Computed values

| formula | symmetry | case | observed | functional | remark | result |
|---|---|---|---|---|---|---|
| trigonal Mo2IrTe4I3 | P312 | - | - | HSE06 | - | theoretical smallest valence-to-conduction band separation at the same k-point 1.42 eV |
| monoclinic AuCuI4 | C2/c | - | - | HSE06 | - | magnetic moment 0.00 μB/atom |
| tetragonal U3SbO4 | P4/mmm | - | - | r²SCAN | - | ΔEf -2.97 eV per atom |
| hexagonal VMnRbO4 | P63 | - | - | r²SCAN+U | - | V/N 18.0 Å³/atom |
| TlW2Cl7 | P42/mmc | - | - | r²SCAN+U+rVV10 | - | theoretical smallest valence-to-conduction band separation at the same k-point 1.99 eV |
| orthorhombic Ir3Zr5Hf | Fmmm | compare: mixture | - | PBEsol against the same mixture | - | energy above the competing phase assemblage at the GGA-PBEsol level 9 meV atom⁻¹ |
| orthorhombic SmKF4 | Pnma | - | - | r²SCAN0 | 4f levels left out | theoretical smallest valence-to-conduction band separation at the same k-point 10.91 eV |
| tetragonal magnesium sulfate | I41/amd | - | - | HSE06 | - | theoretical band gap 7.95 eV |
| monoclinic Al4Mo | Cm | - | - | r²SCAN | - | magnetic moment 0.00 μB/atom |
| monoclinic NbHfLuO6 | Pc | - | - | HSE06 | - | V/N 11.7 Å³/atom |
| Sr4NI5 | C2/m | - | - | r²SCAN | - | magnetic moment 0.00 μB/atom |
| hexagonal Zn3PrAs3 | P63/mmc | - | - | PBE | - | ΔEf -0.54 eV per atom |
| monoclinic Mn2BaO4 | P21/m | - | - | r²SCAN+U+rVV10 | - | mass density 5.36 g/cm³; formation energy with respect to competing phases 18 meV atom⁻¹ |
| tetragonal Mn4WSiB2 | I4/mcm | - | - | r²SCAN | the magnetic order is undecided | largest site-resolved magnetic moment 2.70 μB; saturation magnetization 0.00 T; absolute DOS spin polarization at EF 0.0 %; E(lowest non-FM order) − E(FM) -2 meV per magnetic atom |
| orthorhombic Ta3Zr2B14 | Amm2 | - | - | r²SCAN | - | magnetic moment 0.00 μB/atom |
| RbBe2(BO3)F2 | R32 | - | optical gap = 8.18 eV (UV absorption edge) | HSE06 | - | theoretical smallest valence-to-conduction band separation at the same k-point 7.73 eV; mass density 2.88 g/cm³; formation energy with respect to competing phases -37 meV atom⁻¹ |
| CsAuF4 | Immm | - | - | HSE06 | - | magnetic moment 0.00 μB/atom |
| monoclinic OsSr3O6 | P21/c | - | - | r²SCAN | - | mass density 6.22 g/cm³; formation energy with respect to competing phases 17 meV atom⁻¹; E_coh 5.49 eV per atom |
| LaBe2H7 | Cm | - | - | PBEsol | - | mass density 3.26 g/cm³ |
| Na3AuPb4 | P-42m | - | - | r²SCAN+rVV10 | - | mass density 6.61 g/cm³; E_coh 2.51 eV per atom; electronic DOS g(EF) 0.216 per eV per atom |
| α-MnTe | P63/mmc | - | density = 6 g/cm³ (hexagonal, 298 K), cohesive energy = 585 kJ/mol (heats of formation) | PBE | - | mass density 6.45 g/cm³; formation energy with respect to competing phases 35 meV atom⁻¹; E_coh 3.28 eV per atom; electronic DOS g(EF) 0.07 per eV per atom |
| LiCuB2Se4 | I-4 | - | - | r²SCAN | - | magnetic moment 0.00 μB/atom |
| orthorhombic Ag3Cu2Ru2La12 | Immm | - | - | r²SCAN | - | ΔEf -0.19 eV per atom |
| orthorhombic OsNaK2O6 | Imm2 | - | - | r²SCAN | - | magnetic moment 0.00 μB/atom |